Simulation summary

Rb2LiBi (Cmcm, no. 63), (001)-plane biaxial strain: +1% / PET-OMat-S (machine-learned potential) (remark: without LO-TO splitting) / highest zone-center phonon: 389 cm-1
SrMn2Sb2 (P-3m1), -1% biaxial strain in the (0001) plane / SevenNet-l3i5 (machine-learned potential) (remark: not the ground state; without LO-TO splitting) / highest zone-center phonon: 135 cm-1
AuSn2Bi3 (Cc, no. 9) / HISS / density of states within about 0.4 eV of the Fermi level: 0.139 states/eV per atom
Be3Hg2ZnSe6 (P3m1, no. 156) / hybrid DFT (HSE06) / formation energy: -0.60 eV/atom
NbO (Pm-3m, no. 221), under uniaxial strain of +0.5% in the [111] direction / MS2 / theoretical band gap: 0.00 eV [experimental value: unstrained NbO (NaCl type, Pm-3m): band gap = 0 eV (a metal, no gap)]
ordered In0.75Ga0.25As (P-4m2, no. 115), (110)-plane biaxial strain: +0.75% / PET-OMAD-S (machine-learned potential) / lowest optical phonon at the zone centre (negative if imaginary): 45.65 cm⁻¹
SrCd2TeO6 (R-3) / optPBE-vdW / formation energy: -1.67 eV/atom
TiGaB (P-6m2, no. 187), (0001)-plane biaxial strain: -1% / DFT-LDA / density of states within about 0.2 eV of the Fermi level: 0.154 states/eV per atom / mean Fermi velocity: 2.995 10⁵ m/s / energy relative to the unstrained cell: 3.459 meV/atom / mean in-plane stress, positive in tension: -4.979 GPa
In2C (P63/mmc, no. 194) / DFT (r2SCAN) / density: 7.072 g/cm³ / mean distance to the nearest neighbour: 2.370 Å / lattice constant a: 3.534 Å / lattice constant c: 10.49 Å / mean distance from the In site to its 3 nearest neighbours: 2.370 Å
Pt7Cu (Fm-3m, no. 225) / N12 / formation energy: -0.08 eV/atom
NbSi4C5 (P3m1, no. 156) / hybrid DFT (HSE06) / lowest optical phonon at the zone centre (negative if imaginary): -306.2 cm⁻¹
1T-TiSe2 (P-3m1) / r2SCAN+rVV10 / density of states within about 0.4 eV of the Fermi level: 0.295 states/eV per atom
ordered Mg0.5Zn0.5Rh (Fm-3m, no. 225) / hybrid DFT (HSE06) / density of states within about 0.2 eV of the Fermi level: 0.399 states/eV per atom / mean Fermi velocity: 8.846 10⁵ m/s
Ba2GeSe4 (Ama2, no. 40), (001) biaxial strain, ε_∥ = -2.4%, ε_⊥ = 0 / DFT (r2SCAN) / lowest optical phonon at the zone centre (negative if imaginary): 32.93 cm⁻¹ / mean electronic relative permittivity: 5.476 / long-wavelength refractive index (mean over directions): 2.340
Pd5Sn (C2/m, no. 12), (010)-plane biaxial strain: -1.5% / PET-OMat-S (machine-learned potential) / energy relative to the unstrained cell: 3.648 meV/atom / mean in-plane stress, positive in tension: -2.570 GPa
Y3Zr3Sb5As (Cm, no. 8) / DFT (PBEsol) / bulk modulus: 84 GPa
AgAlS2 (P3m1, no. 156), [0001], [11-20] shear strain component = +1.12% / DFT (r2SCAN) / energy relative to the unstrained cell: 0.154 meV/atom / shear stress: 0.251 GPa
Cs3BrI2 (P-3m1, no. 164) / N12 / volume: 55.9 Å³/atom
C40 VSi2 / rMS-RPBEl / density of states within about 0.2 eV of the Fermi level: 0.564 states/eV per atom
CdZnGeS4 (I-4, no. 82) / DFT-LDA / volume: 20.7 Å³/atom
MgTiSe3 (R-3, no. 148) / DFT (PBEsol) / volume: 21.6 Å³/atom
Mn2P (I4/mcm, no. 140) / DFT (r2SCAN) / lattice constant a: 5.139 Å / lattice constant c: 4.807 Å / density: 7.370 g/cm³ / mean distance to the nearest neighbour: 2.264 Å / shortest distance from P to its first shell of neighbours: 2.264 Å / longest distance from P to its first shell of neighbours: 2.403 Å [experimental value: Mn2P (phase not stated): density = 6.32 g/cm³ (hexagonal)]
Cs2Pt3Se4 (Fmmm, no. 69) / SevenNet-l3i5 (machine-learned potential) / volume: 32.2 Å³/atom
ScPtNiIn (I-4m2) / DFT (PBEsol) / density of states within about 0.4 eV of the Fermi level: 0.582 states/eV per atom / highest zone-centre vibration of the computed cell: 251.8 cm⁻¹
TlInTeS4 (I-4) / DFT (r2SCAN) / highest zone-centre vibration of the computed cell: 338.0 cm⁻¹ / energy of mixing from In2TeS4 and Tl2TeS4 in the I4/m structure: 1.324 meV/atom
BaSrBiTaO6 (Cm, no. 8) / DFT-LDA / hole mass (harmonic mean over directions): 0.487 m_e
InAl4N5 (R-3m), at 12 GPa / hybrid DFT (HSE06) / theoretical band gap: 4.60 eV [experimental value: Al0.8In0.2N (alloy, P63mc): band gap = 4.44 eV (film, in the basal plane, 300 K, spectroscopic ellipsometry)]
Cu2GeCl6 (R-3, no. 148) / TM (remark: doubtful: it includes the strain energy of another functional's geometry) / formation energy: -0.67 eV/atom
Mo2C (Pnnm, no. 58) / DFT (PBEsol) / resistivity at 300 K: 18.9 μΩ cm [experimental value: Mo2C (hexagonal, P63/mmc): resistivity = 97.5 μΩ cm]
LiMgLaPd2 (I-4m2, no. 119), under uniaxial strain of -0.8% in the [100] direction / vdW-DF-cx / density of states within about 0.2 eV of the Fermi level: 0.485 states/eV per atom / energy relative to the unstrained cell: 0.268 meV/atom / uniaxial stress, positive in tension: -0.486 GPa
ordered Sr0.5Ca0.5Ir2Ge2 (Cmmm, no. 65) / hybrid DFT (HSE06) / volume: 18.3 Å³/atom
Pt3SeS3Te2 (P3m1) / DFT (r2SCAN) / density of states within about 0.2 eV of the Fermi level: 0.319 states/eV per atom